DFT results

Within HSE06 hybrid DFT, ZnTiNb2O8 [P2] is found to have a computed smallest valence-to-conduction band separation at the same k-point of 4.27 eV, a computed electronic band gap Eg with SOC included of 4.22 eV, a density of 5.37 g/cc and an energy relative to the most stable decomposition products of 29 meV per atom.
Within HSE06+D3, Te2O3F2 [P-1] is found to have a computed smallest valence-to-conduction band separation at the same k-point of 4.88 eV, a computed electronic band gap Eg with SOC included of 4.70 eV, a density of 5.67 g/cc and an energy relative to the most stable decomposition products of -17 meV per atom.
In experiments on KBiS2 (alloy, Fm-3m), the band gap is 1.23 eV (diffuse reflectance). KBiS2 [R-3m] was studied in r2SCAN meta-GGA, where its computed smallest valence-to-conduction band separation at the same k-point equals 2.10 eV.
Bi3AsTe6 [R3m] was studied in HSE06 hybrid DFT, where its computed smallest valence-to-conduction band separation at the same k-point equals 0.65 eV.
Within HSE06 hybrid DFT, SrAg2SiSe4 [I-42m] is found to have a computed smallest valence-to-conduction band separation at the same k-point of 1.77 eV, a computed electronic band gap Eg with SOC included of 0.94 eV, a density of 5.30 g/cc and an energy relative to the most stable decomposition products of -5 meV per atom.
Within HSE06 hybrid DFT, BiYSrSe4 [P2/m] is found to have a computed smallest valence-to-conduction band separation at the same k-point of 2.08 eV and a computed electronic band gap Eg with SOC included of 1.80 eV.
Within HSE06 hybrid DFT, ZnTiN2 [R-3m] is found to have a computed smallest valence-to-conduction band separation at the same k-point of 2.30 eV.
Within HSE06 hybrid DFT, SnGa2MgN4 [Pc] is found to have a computed smallest valence-to-conduction band separation at the same k-point of 2.58 eV and a computed electronic band gap Eg with SOC included of 2.58 eV.
Measurements on MoSrO4 (I41/a) find a density of 4.662 g/cm³ (scheelite). tetragonal MoSrO4 was studied in HSE06 hybrid DFT, where its computed smallest valence-to-conduction band separation at the same k-point equals 5.41 eV, its density equals 4.65 g/cc and its energy relative to the most stable decomposition products equals -267 meV per atom.
As measured, Pb3Na6P4S16 (α, trigonal) has a band gap of 2.7 eV (approximate). Within HSE06 hybrid DFT, Pb3Na6P4S16 [R3m] is found to have a computed smallest valence-to-conduction band separation at the same k-point of 3.30 eV and a computed electronic band gap Eg with SOC included of 2.88 eV.
Within HSE06 hybrid DFT, MgLa2O4 [Cmce] is found to have a computed smallest valence-to-conduction band separation at the same k-point of 4.85 eV, a computed electronic band gap Eg with SOC included of 4.82 eV, a density of 6.34 g/cc and an energy relative to the most stable decomposition products of 58 meV per atom.
Experimentally, PbCu2SiS4 (α, trigonal) has a band gap of 1.69 eV. Within HSE06 hybrid DFT, PbCu2SiS4 [P3221] is found to have a computed smallest valence-to-conduction band separation at the same k-point of 2.50 eV and a computed electronic band gap Eg with SOC included of 1.42 eV.
Within HSE06 hybrid DFT, BeK2Se2 [Ibam] is found to have a computed smallest valence-to-conduction band separation at the same k-point of 3.88 eV and a computed electronic band gap Eg with SOC included of 3.66 eV.
CaCdSi2P4 [I-4] was studied in HSE06 hybrid DFT, where its computed smallest valence-to-conduction band separation at the same k-point equals 1.58 eV and its computed electronic band gap Eg with SOC included equals 1.58 eV.
In experiments on WMgO4 (P2/c), the band gap is 4.06 eV (wolframite, monoclinic) and the optical gap is 4.17 eV (at an unstated temperature, by ultraviolet–visible spectroscopy, on a sample made by solid-state reaction). wolframite-type WMgO4 [P2/c] was studied in HSE06 hybrid DFT, where its computed smallest valence-to-conduction band separation at the same k-point equals 4.94 eV and its computed electronic band gap Eg with SOC included equals 4.86 eV.
Within HSE06+D3, Dy2Se3 [Pnma] (remark: 4f levels left out) is found to have a computed smallest valence-to-conduction band separation at the same k-point of 0.78 eV and a computed electronic band gap Eg with SOC included of 0.70 eV.